NaZnP in P-6m2, temperature: 300 by Boltzmann equation in PET-OMAD (on a structure that the potential relaxed and DFT didn't) => Λ at κ_cum/κ_L = 0.5 (MLP-based phonon BTE, 300 K) 10.0 nm
cubic Na3PSe4 by r2SCAN meta-GGA => average volume per atom 24 Å^3/atom
BiNa2SbS4 in P2/m, No. 10 by r2SCAN meta-GGA => enthalpy of formation -0.8 eV/atom
Nb in Im-3m, (211) surface by r2SCAN meta-GGA => work function φ 3.8 eV [experiment: work function = 4.45 eV ((211) face)]
ReWSb in F-43m, No. 216 by r2SCAN meta-GGA => average volume per atom 19 Å^3/atom
AlBa4Si3 in C2/m, No. 12 by r2SCAN meta-GGA => net magnetization 0.0 Bohr magnetons per atom
ordered K0.52Na0.48Cl in C2/m, No. 12 by r2SCAN+rVV10 => net magnetization 0.0 Bohr magnetons per atom
antifluorite Mg2Ge in Fm-3m by r2SCAN+rVV10 => density ρ 3.14 g cm⁻³, ΔE vs. competing phases -94 meV atom⁻¹, crystal binding energy relative to isolated atoms 2.91 eV/atom [experiment: density = 3.09 g/cm³ (298 K)]
La2Al2I in P63/mmc by phonons alone in PBEsol, at 300 K => 300 K mean free path of conduction electrons 9.3 nm
GaSrK3 in P-3m1, No. 164 by r2SCAN meta-GGA => net magnetization 0.0 Bohr magnetons per atom
Pb3Ca in Pm-3m, No. 221 by anisotropic Eliashberg theory in PBEsol => anisotropic Eliashberg T_c 0.1 K [experiment: superconducting temperature = 0.84 K (L1_2)]
GaAgSiSe4 in I-4, No. 82 by r2SCAN meta-GGA => density ρ 4.85 g cm⁻³, ΔE vs. competing phases 2 meV atom⁻¹, crystal binding energy relative to isolated atoms 3.46 eV/atom [experiment: GaAgSiSe4 (orthorhombic): density = 5.003 g/cm³ (180 K, calculated from X-ray cell)]
ZnICl in I212121 by r2SCAN meta-GGA => net magnetization 0.0 Bohr magnetons per atom
Rh2ThSi2 in I4/mmm, No. 139 by r2SCAN, from the optical spectrum => Drude plasma frequency 4.16 eV
PdBaSb in P-6m2, No. 187 by r2SCAN meta-GGA => ρ(300 K) for 8 nm × 8 nm wire from r2SCAN 32.0 μΩ-cm
AlZrPt2 in P63/mmc, No. 194 by phonons alone in PBEsol, at 300 K => 300 K mean free path of conduction electrons 6.3 nm